Computed values

With r²SCAN, we obtain for Sc5TlGa2 (space group I4/mcm) (remark: the magnetic order is undecided) a largest atom-resolved magnetic moment of 0.16 μB, a saturation magnetization of 0.09 T and a modulus of the electron spin polarization P(EF) of 14 %.

Calculations on BiCa23Ge4O32 (space group Amm2, #38) with HSE06 (remark: the magnetic order is undecided) yield a largest atom-resolved magnetic moment of 0.12 μB and a saturation magnetization of 0.01 T.

Calculations on CoFe4Si (space group P3m1, #156) with r²SCAN yield a largest atom-resolved magnetic moment of 2.82 μB, a saturation magnetization of 1.96 T, a modulus of the electron spin polarization P(EF) of 48 % and an energetic preference for ferromagnetism over the lowest-lying alternative ordering of 71 meV per magnetic atom.

Calculations on A15 Nb3Sn (space group Pm-3n) with r2SCAN+rVV10 (remark: the magnetic order is undecided) yield a largest atom-resolved magnetic moment of 0.10 μB, a saturation magnetization of 0.08 T, a modulus of the electron spin polarization P(EF) of 18 % and an energetic preference for ferromagnetism over the lowest-lying alternative ordering of 2 meV per magnetic atom.

With r2SCAN+rVV10, we obtain for W2Y2O7 (space group Cm, #8) (remark: the magnetic order is undecided) a largest atom-resolved magnetic moment of 0.65 μB and a saturation magnetization of 0.00 T.

Calculations on Cd11Hg12CuO24 (space group C2/m, #12) with r2SCANh (remark: the magnetic order is undecided) yield a largest atom-resolved magnetic moment of 0.73 μB and a saturation magnetization of 0.02 T.

Measurements on Ba3MnNb2O9 (P-3m1) find an ordered moment of 4.91 μB (for Mn, 1.5 K, neutron powder diffraction) and a saturation moment per atom of 0.3267 μB (polycrystal, in a saturating field, 1.5 K, dc magnetization up to 35 T). With r2SCAN+U, we obtain for barium manganese niobate (space group P-3m1, #164) a largest atom-resolved magnetic moment of 4.23 μB, a saturation magnetization of 0.00 T and an energetic preference for ferromagnetism over the lowest-lying alternative ordering of -4 meV per magnetic atom.

Calculations on Cu8Hg3WSi4Te8Se8 (space group C2) with r2SCAN+rVV10 (remark: the magnetic order is undecided) yield a largest atom-resolved magnetic moment of 0.91 μB, a saturation magnetization of 0.03 T, a modulus of the electron spin polarization P(EF) of 73 % and an energetic preference for ferromagnetism over the lowest-lying alternative ordering of 0.0 meV per magnetic atom.

Calculations on PdNiCuO4 (space group P4_122, #91) with r²SCAN yield a largest atom-resolved magnetic moment of 1.25 μB, a saturation magnetization of 0.16 T, a modulus of the electron spin polarization P(EF) of 100 % and an energetic preference for ferromagnetism over the lowest-lying alternative ordering of 11 meV per magnetic atom.

Calculations on Hg24Zn7RhSe32 (space group I-42m) with r2SCAN+rVV10 yield a largest atom-resolved magnetic moment of 1.45 μB, a saturation magnetization of 0.00 T, a modulus of the electron spin polarization P(EF) of 0.00 % and an energetic preference for ferromagnetism over the lowest-lying alternative ordering of -14 meV per magnetic atom.

Calculations on CrGeO4 (space group I4_1md, #109) with HSE06 yield a largest atom-resolved magnetic moment of 1.75 μB, a saturation magnetization of 0.42 T and an energetic preference for ferromagnetism over the lowest-lying alternative ordering of 12 meV per magnetic atom.

Calculations on Be2PtCo (space group Fm-3m, #225) with r²SCAN yield a largest atom-resolved magnetic moment of 1.00 μB, a saturation magnetization of 0.00 T, a modulus of the electron spin polarization P(EF) of 0.00 % and an energetic preference for ferromagnetism over the lowest-lying alternative ordering of -45 meV per magnetic atom.

Calculations on NiTi2B2 (space group Cmmm, #65) with r²SCAN (remark: the magnetic order is undecided) yield a largest atom-resolved magnetic moment of 0.23 μB, a saturation magnetization of 0.00 T, a modulus of the electron spin polarization P(EF) of 0.00 % and an energetic preference for ferromagnetism over the lowest-lying alternative ordering of -3 meV per magnetic atom.

Calculations on TiMg31O32 (space group Pm-3m, #221) with r2SCAN0 (remark: the magnetic order is undecided) yield a largest atom-resolved magnetic moment of 1.34 μB and a saturation magnetization of 0.04 T.

Calculations on scheelite-type lithium gadolinium molybdate (space group I-4, #82) with r²SCAN (remark: the magnetic order is undecided) yield a largest atom-resolved magnetic moment of 6.89 μB, a saturation magnetization of 0.55 T and an energetic preference for ferromagnetism over the lowest-lying alternative ordering of 0.0 meV per magnetic atom.

Calculations on UPr3O7 (space group Cmcm, #63) with HSE06 (remark: 4f moments left out; the magnetic order is undecided) yield a largest atom-resolved magnetic moment of 0.86 μB, a saturation magnetization of 0.07 T and an energetic preference for ferromagnetism over the lowest-lying alternative ordering of 0.0 meV per magnetic atom.

In the lab, CoSb2O4 (P42/mbc) shows an ordered moment of 3.73 μB (for Co). With r2SCAN+U, we obtain for schafarzikite-type CoSb2O4 a largest atom-resolved magnetic moment of 2.61 μB, a saturation magnetization of 0.00 T and an energetic preference for ferromagnetism over the lowest-lying alternative ordering of -5 meV per magnetic atom.

Calculations on Ag16LaCa7Te16 (space group P-3m1, #164) with HSEsol yield a largest atom-resolved magnetic moment of 0.10 μB and a saturation magnetization of 0.01 T.

Calculations on Zr3BiTe (space group P4/nmm) with r2SCAN+rVV10 yield a largest atom-resolved magnetic moment of 0.53 μB, a saturation magnetization of 0.00 T, a modulus of the electron spin polarization P(EF) of 0.00 % and an energetic preference for ferromagnetism over the lowest-lying alternative ordering of -14 meV per magnetic atom.

Calculations on AlNi4 (space group P4/mmm, #123) with r²SCAN yield a largest atom-resolved magnetic moment of 0.93 μB, a saturation magnetization of 0.37 T, a modulus of the electron spin polarization P(EF) of 67 % and an energetic preference for ferromagnetism over the lowest-lying alternative ordering of 24 meV per magnetic atom.

With r²SCAN, we obtain for Ta2TiSe4 (space group C2/m, #12) (remark: the magnetic order is undecided) a largest atom-resolved magnetic moment of 1.04 μB, a saturation magnetization of 0.11 T, a modulus of the electron spin polarization P(EF) of 36 % and an energetic preference for ferromagnetism over the lowest-lying alternative ordering of 5 meV per magnetic atom.

With r2SCAN+rVV10, we obtain for InBa5 (space group C2/m, #12) a largest atom-resolved magnetic moment of 0.17 μB, a saturation magnetization of 0.00 T, a modulus of the electron spin polarization P(EF) of 0.00 % and an energetic preference for ferromagnetism over the lowest-lying alternative ordering of -21 meV per magnetic atom.

Calculations on ScMo2O6 (space group P42/mnm) with HSE06 (remark: the magnetic order is undecided) yield a largest atom-resolved magnetic moment of 0.84 μB, a saturation magnetization of 0.34 T and an energetic preference for ferromagnetism over the lowest-lying alternative ordering of 3 meV per magnetic atom.

When Mo2Gd2O7 (Fd-3m) is measured, the ordered moment is 5.7 μB (for Gd, 1.7 K, neutron powder diffraction) and the saturation moment per atom is 1.436 μB (cubic pyrochlore, powder, 2.5 K, magnetisation). With r2SCANh, we obtain for Mo2Gd2O7 (space group Fd-3m, #227) (remark: the magnetic order is undecided) a largest atom-resolved magnetic moment of 6.87 μB, a saturation magnetization of 1.52 T and an energetic preference for ferromagnetism over the lowest-lying alternative ordering of 1 meV per magnetic atom.